First-principles data

In experiments on Na2KBN2 (I4/mmm), a = 4.236, c = 10.301 Å (X-ray powder diffraction). HSE gives Na$_2$KBN$_2$ (space group I4/mmm) an a-axis lattice constant of 4.215 angstrom, a cell parameter along the c axis of 10.33 angstrom, a mass density of 2.242 g cm⁻³ and an average nearest-neighbor distance of 1.983 angstrom.

When RuLaAsO (P4/nmm) is measured, a = 4.12, c = 8.491 Å (ZrCuSiAs type, tetragonal, 300 K, powder XRD). r²SCAN predicts that RuLaAsO (space group P4/nmm) has an a-axis lattice constant of 4.124 angstrom, a cell parameter along the c axis of 8.571 angstrom, a mass density of 7.538 g cm⁻³ and an average nearest-neighbor distance of 2.404 angstrom.

r²SCAN gives AgIrTe$_4$ (space group P2/m) (at 1 GPa) an a-axis lattice constant of 5.269 angstrom, a unit-cell parameter b of 4.069 angstrom, a cell parameter along the c axis of 7.455 angstrom, a mass density of 8.424 g cm⁻³, an average nearest-neighbor distance of 2.675 angstrom and an average of the 6 shortest interatomic distances from the Ir site of 2.668 angstrom.

r²SCAN gives WRu2Ir (space group Cmcm) an a-axis lattice constant of 5.489 angstrom, a unit-cell parameter b of 9.467 angstrom, a cell parameter along the c axis of 4.357 angstrom, a mass density of 16.96 g cm⁻³ and an average nearest-neighbor distance of 2.682 angstrom.

Experiment gives unstrained FeSi2 (Cmce) a density of 5.06 g/cm³ (X-ray). Experiment gives unstrained FeSi2 (γ, cubic CaF2 type, Fm-3m) a = 5.43 Å (metastable phase). r²SCAN predicts that γ-FeSi$_2$ (+0.5% biaxial strain in the (111) plane) has an a-axis lattice constant of 5.351 angstrom, a mass density of 4.857 g cm⁻³, an average nearest-neighbor distance of 2.314 angstrom, a smallest first-neighbour distance of iron of 2.314 angstrom, a longest Fe bond length in the first coordination shell of 2.318 angstrom and a lattice strain Δd/d$_0$ of the (111) planes of -0.585 %.

Measurements on unstrained GeSe2 (I-42d) find a = 5.731, c = 9.691 Å (powder X-ray diffraction). Measurements on unstrained GeSe2 (layered, α-GeS2 type, P21/c) find a density of 4.39 g/cm³. r²SCAN gives GeSe$_2$ (space group I$\bar{4}$2d) (+3% biaxial strain in the (110) plane) an a-axis lattice constant of 5.968 angstrom, a cell parameter along the c axis of 9.816 angstrom, a mass density of 4.387 g cm⁻³, an average nearest-neighbor distance of 2.378 angstrom, a smallest first-neighbour distance of germanium of 2.378 angstrom and a longest Ge bond length in the first coordination shell of 2.382 angstrom.

In experiments on Fe3Ge (Pm-3m), a = 3.66 Å (cubic L1_2 (ε1)). r²SCAN predicts that Fe$_3$Ge (space group Pm$\bar{3}$m) has an a-axis lattice constant of 3.666 angstrom, a mass density of 8.095 g cm⁻³, an average nearest-neighbor distance of 2.592 angstrom, a smallest first-neighbour distance of germanium of 2.592 angstrom and a longest Ge bond length in the first coordination shell of 2.592 angstrom.

r²SCAN predicts that Ga$_3$AsSb$_2$ (space group P3m1) has an a-axis lattice constant of 4.233 angstrom, a cell parameter along the c axis of 10.37 angstrom, a mass density of 5.445 g cm⁻³ and an average nearest-neighbor distance of 2.553 angstrom.